{"formula": "ordered Ba₀.₅Sr₀.₂₅Ca₀.₂₅Te", "sg": "No. 10", "xc": "r2SCAN", "volume [A^3/atom]": 39}
{"formula": "Rh2HgGa", "sg": "P42/mmc", "xc": "SevenNet-0 (machine-learned potential)", "volume [A^3/atom]": 16}
{"formula": "Hf1 Li8 Mn3", "sg": "No. 156", "xc": "MACE-MPA-0 (machine-learned potential)", "remark": "not the ground state", "volume [A^3/atom]": 16}
{"formula": "Mo3 N6 Ti1 V2", "sg": "No. 156", "xc": "vdW-DF2", "volume [A^3/atom]": 10}
{"formula": "Ag1 In1 Sn1", "sg": "No. 216", "xc": "HSE06", "volume [A^3/atom]": 25}
{"formula": "CuAgAl2S2Te2", "sg": "P1", "case": "P1 order with 67% unlike pairs", "xc": "HSE06", "volume [A^3/atom]": 24}
{"formula": "C₄H₆I₂N₂Zn", "sg": "No. 63", "case": "at 2 GPa", "xc": "SevenNet-0+D3(BJ) (machine-learned potential)", "volume [A^3/atom]": 14, "observed": "C4H6I2N2Zn (Cmcm) at ambient pressure: volume 17.37 Å³/atom (220 K, diffraction)"}
{"formula": "B2 Ru3", "sg": "No. 74", "xc": "MACE-MPA-0 (machine-learned potential)", "volume [A^3/atom]": 11}
{"formula": "CaSrSTe", "sg": "R3m", "xc": "r2SCAN", "volume [A^3/atom]": 30}
{"formula": "Ta2NbSe4", "sg": "Pm", "xc": "optPBE-vdW", "volume [A^3/atom]": 22}
{"formula": "Fe1 Pt1", "sg": "No. 166", "xc": "OFR2", "volume [A^3/atom]": 14, "observed": "Fe1 Pt1 (P4/mmm): volume 13.70 Å³/atom (diffraction)"}
{"formula": "ordered Ga₀.₅Al₀.₅P₀.₅Sb₀.₅", "sg": "No. 115", "xc": "PBEsol", "volume [A^3/atom]": 24}
{"formula": "Nb11 W1", "sg": "No. 65", "xc": "PBEsol", "volume [A^3/atom]": 17}
{"formula": "Cd2SO4", "sg": "P2/c", "xc": "r2SCAN+D3(BJ)", "volume [A^3/atom]": 16}
{"formula": "Ca2SrUO6", "sg": "R-3", "xc": "r2SCAN", "volume [A^3/atom]": 16}
{"formula": "Sn2 Te3", "sg": "No. 1", "case": "-0.5% biaxial strain in the (001) plane", "xc": "HSE06", "volume [A^3/atom]": 33}